Calculated properties

LDA predicts that SiGe2 (Fddd) has a calculated band gap of 0.0 eV.

r2SCAN+D3(BJ) gives SiI3F (Pnma) (at 4.5 GPa) a calculated smallest direct gap of 3.162 eV.

HSE06 gives Sr2MgCd3 (Cm) (in the unit cell of Sr2MgAl3) a density of states within about 0.2 eV of the Fermi level of 0.576 states/eV per atom.

PBEsol gives Sr2Ti2SnO8 (C2/m) (remark: without LO-TO splitting) a top optical phonon of 665 cm⁻¹.

r²SCAN predicts that Ca2N2Br (C2/c) (+1% isotropic strain within the (010) plane) has a lattice constant a of 14.56 Å, a lattice constant b of 3.903 Å, a lattice constant c of 6.606 Å, a density of 3.411 g/cm³, a mean distance to the nearest neighbour of 2.031 Å and a shortest distance from Ca to its first shell of neighbours of 2.238 Å.

optPBE-vdW predicts that La2Ir3CuIn4 (P-4m2) has an energy of formation of -0.4 eV per atom.

PBEsol predicts that Sc5AgS8 (F-43m) (remark: doubtful) has a static permittivity of 15.

vdW-DF-cx gives Mg3Pd4Hg2 (P-3m1) a density of states within about 0.2 eV of the Fermi level of 0.344 states/eV per atom.

PET-MAD-S 1.6 (machine-learned potential) gives Fr3RbNa2BiAs (P3m1) an energy of formation of -0.4 eV per atom.

GLLB-SC predicts that C4H6Cl10Si4 (P-1) has a mean electron mass of 1.07 electron masses.

Measurements on CaAl2S4 (Fddd) find an optical gap of 4.83 eV (at 13 K, by optical absorption, on a single crystal). GW (G₀W₀@r2SCAN) gives calcium thioaluminate (I422) (uniaxial strain ε = +1.6% along [100]) a calculated band gap of 5.5 eV.

vdW-DF2 predicts that BePb3S4 (I-42m) has a hole mass (harmonic mean over directions) of 0.547 m_e.